{"compound": "Zn2SSe", "space_group": "P-4m2", "method": "HSE06@PBE", "calculated band gap [eV]": 2.53}
{"compound": "Ga2MnSe4", "space_group": "I-42m", "experiment": "Ga2MnSe4 (I-4): optical gap = 2.5 eV (at 298 K, from a Tauc plot of absorption, on a single crystal)", "method": "DFT-PBE", "calculated band gap [eV]": 0.58}
{"compound": "AgGaSeTe", "space_group": "Cm", "system": "-2.4% uniaxial strain along [001]", "method": "DFT (LDA)", "calculated band gap [eV]": 0.00}
{"compound": "La2O6TiZn", "space_group": "R-3", "experiment": "La2O6TiZn (P21/c): band gap = 3.9 eV (powder, diffuse reflectance)", "method": "DFT-HSE06", "calculated band gap [eV]": 4.73}
{"compound": "Ba2Ga2HgO6", "space_group": "R-3m", "method": "DFT-PBE", "calculated band gap [eV]": 0.82}
{"compound": "Nb2Se6Zn", "space_group": "P4_2/mnm", "method": "DFT-PBEsol", "calculated band gap [eV]": 0.00}
{"compound": "CdO4Pb3", "system": "two-dimensional crystal, ε_biax = +1.6% in plane", "method": "HSE06@PBE", "calculated band gap [eV]": 2.59}
{"compound": "Al3B4N7", "space_group": "Cm", "system": "at 8 GPa", "method": "GLLB-SC", "calculated band gap [eV]": 4.60}
{"compound": "zincblende GeSi", "experiment": "Si0.5Ge0.5 (alloy, amorphous): optical gap = 1.43 eV (film, hydrogenated a-Si,Ge:H, about 50 at.% Ge, magnetron sputtered, Tauc plot)", "method": "WC", "calculated band gap [eV]": 0.48}
{"compound": "moissanite-6H (CSi)", "system": "initialized in the P63mc phase", "experiment": "band gap = 2.86 eV (6H, 298 K, indirect)", "method": "DFT-PBE", "calculated band gap [eV]": 2.26}
{"compound": "In2GaAlO6", "space_group": "R3", "system": "+1% biaxial strain in the (11-20) plane", "method": "HSE06@PBE", "calculated band gap [eV]": 3.65}
{"compound": "wurtzite AlN", "space_group": "P6_3mc", "system": "ε_[11-20] = +3%, uniaxial", "experiment": "unstrained AlN (P63mc): band gap = 6.02 eV (298 K, direct)", "method": "B3PW91", "calculated band gap [eV]": 5.81}
{"compound": "hexagonal La2O2S", "space_group": "P-3m1", "system": "+1.5% biaxial strain in the (0001) plane", "method": "PBE0", "calculated band gap [eV]": 4.93}
{"compound": "InN2Sc", "space_group": "P3m1", "system": "biaxially strained by -1% in the (0001) plane", "method": "GW (G0W0 from PBE)", "calculated band gap [eV]": 2.17}
{"compound": "L10 FePt", "system": "+1.5% (001) biaxial strain, out-of-plane dimension fixed", "method": "DFT-PBEsol", "calculated band gap [eV]": 0.00}
{"compound": "GaInO3", "space_group": "R-3", "experiment": "GaInO3 (β-Ga2O3 type, C2/m): band gap = 3.3 eV (approximate)", "method": "HSE06@PBE", "calculated band gap [eV]": 3.01}
{"compound": "CoPd", "space_group": "C2/m", "experiment": "Pd0.5Co0.5 (alloy): band gap = 0 eV (metallic, no gap)", "method": "DFT-PBE", "calculated band gap [eV]": 0.00}
{"compound": "GaIn2P3", "space_group": "P3m1", "method": "PBE+D3", "calculated band gap [eV]": 0.44}
{"compound": "stishovite (O2Si)", "space_group": "P4_2/mnm", "experiment": "optical gap = 8.75 eV (single crystal, 290 K, optical absorption threshold)", "method": "PBE+D3(BJ)", "calculated band gap [eV]": 5.72}
{"compound": "BSi2Ti6", "space_group": "P-62m", "system": "sheared by +1.5% between the [1-100] and [0001] axes", "method": "AM05", "calculated band gap [eV]": 0.00}
{"compound": "Ni6InAs", "space_group": "P4/mmm", "system": "-1.2% biaxial strain in the (100) plane", "method": "rSCAN", "calculated band gap [eV]": 0.00}
{"compound": "AgCu5Sn2", "space_group": "Pm", "system": "+2.4% strain along the [001] axis, no transverse cell relaxation", "method": "DFT (LDA)", "calculated band gap [eV]": 0.00}
{"compound": "Al2SeTe", "space_group": "P-6m2", "system": "sheared by +1.5% between the [11-20] and [0001] axes", "method": "DFT-HSE06", "calculated band gap [eV]": 1.44}
{"compound": "K2NaSbCl6", "space_group": "Fm-3m", "method": "optB88-vdW", "calculated band gap [eV]": 3.11}
{"compound": "Ge2Pd3PtSi2", "space_group": "Pm", "system": "at 4 GPa", "method": "DFT (LDA)", "calculated band gap [eV]": 0.00}
{"compound": "GeSe2Sn", "space_group": "R-3m", "system": "biaxially strained by +2.4% in the (0001) plane", "method": "DFT-PBE", "calculated band gap [eV]": 0.00}
{"compound": "As5Ga5InSb", "space_group": "P3m1", "method": "LAK", "calculated band gap [eV]": 0.37}
{"compound": "GeTe", "space_group": "P63mc", "experiment": "GeTe (amorphous): optical gap = 0.5 eV (300 K, photon energy where absorption coefficient is 100 cm-1, optical absorption)", "method": "HSE06@PBE", "calculated band gap [eV]": 0.78}
{"compound": "Cu2FI", "space_group": "Pmc2_1", "method": "HSEsol", "calculated band gap [eV]": 2.43}
{"compound": "CuLaOSe", "space_group": "P4/nmm", "system": "biaxially strained by -0.5% in the (110) plane", "experiment": "unstrained CuLaOSe (P4/nmm): band gap = 2.8 eV (powder, diffuse reflectance absorption edge)", "method": "AM05", "calculated band gap [eV]": 1.67}
{"compound": "AlGaSb2", "space_group": "Cm", "system": "Cm-ordered, unlike-pair fraction 39%", "method": "HSE06@PBE", "calculated band gap [eV]": 1.14}
{"compound": "wurtzite CuCl", "space_group": "P63mc", "experiment": "CuCl (F-43m): band gap = 3.3 eV (at the zone centre)", "method": "RPBE", "calculated band gap [eV]": 0.57}